DFT-PBEsol run on monoclinic Ga2Se3 finished: mean electron mass = 0.12 m_e
HLE17 run on Cd2CrAl3O8 in R-3m, #166 finished: largest spin moment on one atom = 3.068 μB
Stillinger-Weber (force field) run on Zn7Se6Te in R3m, #160 finished: lowest optical phonon at the zone centre (negative if imaginary) = 29.23 cm⁻¹
r2SCAN+rVV10 run on TaTi2S2Se4 in P3m1, #156 finished: density of states within about 0.2 eV of the Fermi level = 0.328 states/eV per atom
DFT (LDA) run on PuTl3 in Pm-3m, #221, +4.5% (111) biaxial strain finished: volume = 26.2 Å³/atom
r2SCAN+rVV10 run on TiCoSi in F-43m finished: volume = 14.1 Å³/atom
PET-OMat-S+D3(BJ) (machine-learned potential) run on C17H15NO4 in P1, at 6 GPa finished: volume = 7.5 Å³/atom; vs experimental value: C17H15NO4 (P1) at ambient pressure: volume 10.02 Å³/atom (293 K, diffraction)
GAM run on CrIr in P4/mmm (remark: doubtful: a missing or small moment may come from starting with too little spin, or none) finished: volume = 13.0 Å³/atom
GAM run on Ga2Al4AsSb5 in P3m1, #156 finished: bulk modulus = 44 GPa
rev-vdW-DF2 run on β-PbO in Pbcm, #57, under an applied pressure of 3 GPa finished: mean electron mass = 0.26 m_e
MS-B86bl run on Ba4SbTe2Br in I4/mmm, #139 finished: hole mass (harmonic mean over directions) = 0.459 m_e
vdW-DF-cx run on V2O in P-3m1 finished: density of states within about 0.2 eV of the Fermi level = 0.696 states/eV per atom, mean Fermi velocity = 2.448 10⁵ m/s
PET-MAD-S 1.6 (machine-learned potential) run on Hf2Ti2MoIr3 in I-4m2, #119, +1% (001) biaxial strain finished: energy relative to the unstrained cell = 3.020 meV/atom, mean in-plane stress, positive in tension = 2.993 GPa
DFT (LDA) run on Bi2TeI in R-3m, #166, -1.6% (0001) biaxial strain finished: volume = 35.4 Å³/atom
DFT (LDA) run on LaVS4 in I41/a finished: energy of formation = -1.34 eV/atom
DFT-r2SCAN run on Mn5Fe3 in Cmmm, #65 (remark: doubtful) finished: shear modulus (Hill average) = 55.88 GPa, Young's modulus (Hill average) = 143.6 GPa, Poisson's ratio (Hill average) = 0.284, longitudinal speed of sound in a polycrystal = 5.316 km/s, transverse speed of sound in a polycrystal = 2.917 km/s, elastic Debye temperature = 401.9 K
EAM (force field) run on TiCu2 in Cmcm, #63, ε_[001] = +1.5%, uniaxial (remark: doubtful: it relaxed to a cell whose proportions differ from the given one's by over 8%) finished: energy relative to the unstrained cell = 1.059 meV/atom, uniaxial stress, positive in tension = 1.696 GPa
DFT-HSE06 run on BAl3Sb2As2 in Cmm2, #35 finished: calculated band gap = 0.46 eV
EV93 run on Ga4Se3S in P6_3mc, #186, ε_[1-100] = +1.2%, uniaxial finished: hole mass (harmonic mean over directions) = 0.412 m_e
MACE-MPA-0 (machine-learned potential) run on PbGe2SeTe2 in I4/mmm, #139 finished: energy of formation = -0.23 eV/atom
SCAN run on FePt in Pm-3m, #221 (remark: not the ground state) finished: calculated band gap = 0.00 eV; vs experimental value: FePt (P4/mmm): band gap 0 eV (metallic, no gap)
MS1 run on Y2TaNbPb2 in P-4m2, #115 finished: energy of formation = -0.30 eV/atom
DFT-PBEsol run on FeRhPd2 in P4/mmm, #123 finished: volume = 13.7 Å³/atom
TASK run on Ge2Bi2Se5, free-standing 2D crystal finished: calculated smallest direct gap = 1.229 eV